{"compound": "ordered Mo₀.₅W₀.₅N", "space_group": "P3m1, No. 156", "method": "SevenNet-l3i5 (machine-learned potential)", "transverse speed of sound in a polycrystal [km/s]": 2.681, "elastic Debye temperature [K]": 412.3}
{"compound": "ordered RbSrCl₁.₅I₁.₅", "space_group": "Pmmm, No. 47", "method": "rev-vdW-DF2", "transverse speed of sound in a polycrystal [km/s]": 1.628, "elastic Debye temperature [K]": 153.6}
{"compound": "NbMo₃ intermetallic", "space_group": "P1̄, No. 2", "method": "SevenNet-0 (machine-learned potential)", "transverse speed of sound in a polycrystal [km/s]": 2.029, "elastic Debye temperature [K]": 269.4}
{"compound": "titanium niobium nitride (TiNbN₂)", "space_group": "Pmm2, No. 25", "system": "constrained to the TiWN₂ lattice", "method": "DFT (r2SCAN)", "transverse speed of sound in a polycrystal [km/s]": 5.326, "elastic Debye temperature [K]": 821.4}
{"compound": "B1 Ga1 P2", "space_group": "P4̄m2, No. 115", "method": "DFT (PBE)", "transverse speed of sound in a polycrystal [km/s]": 4.630, "elastic Debye temperature [K]": 605.6}
{"compound": "hafnium tantalum molybdenum carbide (HfTaMoC₃)", "space_group": "P3̄m1, No. 164", "system": "P3̄m1 atomic arrangement with 33% mixed pairs", "method": "MACE-MPA-0 (machine-learned potential)", "transverse speed of sound in a polycrystal [km/s]": 3.998, "elastic Debye temperature [K]": 589.4}
{"compound": "NbVW2", "space_group": "C2/m", "method": "DFT (PBE)", "transverse speed of sound in a polycrystal [km/s]": 2.325, "elastic Debye temperature [K]": 310.0}
{"compound": "BaSnTi2O6", "space_group": "Amm2", "method": "WC", "transverse speed of sound in a polycrystal [km/s]": 3.222, "elastic Debye temperature [K]": 454.1}
{"compound": "Cu", "space_group": "Fm-3m", "method": "DFT (PBEsol)", "transverse speed of sound in a polycrystal [km/s]": 2.525, "elastic Debye temperature [K]": 374.7, "experiment": "transverse speed of sound = 2300 m/s, or 2.3 km/s (fcc), Debye temperature = 310 K (fcc, 298 K)"}
{"compound": "Pb₂InNbO₆ (lead indium niobate)", "space_group": "Amm2, No. 38", "method": "DFT (PBE)", "transverse speed of sound in a polycrystal [km/s]": 1.729, "elastic Debye temperature [K]": 234.3}
{"compound": "As1 B1 Ga1 P1", "space_group": "R3m, No. 160", "method": "DFT (PBEsol)", "transverse speed of sound in a polycrystal [km/s]": 4.027, "elastic Debye temperature [K]": 514.4}
{"compound": "Al3PSb2", "space_group": "Imm2", "method": "DFT (PBEsol)", "transverse speed of sound in a polycrystal [km/s]": 2.959, "elastic Debye temperature [K]": 331.1}
{"compound": "ordered HgS₀.₅Se₀.₅", "space_group": "R3̄m, No. 166", "method": "WC", "transverse speed of sound in a polycrystal [km/s]": 1.641, "elastic Debye temperature [K]": 197.6}
{"compound": "Cl3 H1 Rb4", "space_group": "Imma, No. 74", "method": "PET-OMat-S (machine-learned potential)", "transverse speed of sound in a polycrystal [km/s]": 1.720, "elastic Debye temperature [K]": 172.6}
{"compound": "silicon-III", "method": "GFN1-xTB (tight binding)", "transverse speed of sound in a polycrystal [km/s]": 4.262, "elastic Debye temperature [K]": 517.7, "experiment": "Debye temperature = 517 K (polycrystal, calorimetric, low-temperature heat capacity); Si (Fd-3m): transverse speed of sound = 5.5 km/s"}
{"compound": "Ru2CoSn", "space_group": "Pm-3m", "method": "SevenNet-l3i5 (machine-learned potential)", "transverse speed of sound in a polycrystal [km/s]": 1.659, "elastic Debye temperature [K]": 229.7}
{"compound": "C1 N1 V1 Zr1", "space_group": "P4/mmm, No. 123", "system": "constrained to the ZrNbCN lattice", "method": "DFT (PBEsol)", "transverse speed of sound in a polycrystal [km/s]": 4.858, "elastic Debye temperature [K]": 707.8}
{"compound": "PtSi (platinum silicide)", "space_group": "P4/nmm, No. 129", "method": "optB88-vdW", "transverse speed of sound in a polycrystal [km/s]": 2.362, "elastic Debye temperature [K]": 317.4}
{"compound": "ordered Mg₀.₂Cd₀.₂Hg₀.₆S", "space_group": "Imm2, No. 44", "method": "DFT (PBEsol)", "transverse speed of sound in a polycrystal [km/s]": 1.651, "elastic Debye temperature [K]": 190.5}
{"compound": "O5 Sb1 Ta1", "space_group": "Pm, No. 6", "method": "DFT (PBEsol)", "transverse speed of sound in a polycrystal [km/s]": 3.210, "elastic Debye temperature [K]": 447.6}
{"compound": "potassium lanthanum scandium telluride (K₂LaScTe₄)", "space_group": "C2/m, No. 12", "method": "DFT (PBE)", "transverse speed of sound in a polycrystal [km/s]": 1.942, "elastic Debye temperature [K]": 193.2}
{"compound": "ordered TiGa₀.₅Al₀.₅", "space_group": "Cmmm, No. 65", "method": "DFT (PBE)", "transverse speed of sound in a polycrystal [km/s]": 3.675, "elastic Debye temperature [K]": 482.1}
{"compound": "ordered Sn₀.₅Ge₀.₂₅Si₀.₂₅O₂", "space_group": "Cmm2, No. 35", "method": "DFT (PBEsol)", "transverse speed of sound in a polycrystal [km/s]": 4.323, "elastic Debye temperature [K]": 657.8}
{"compound": "Ge1 Hf1 O8 Si2", "space_group": "Pm, No. 6", "method": "DFT (PBEsol)", "transverse speed of sound in a polycrystal [km/s]": 2.747, "elastic Debye temperature [K]": 371.3}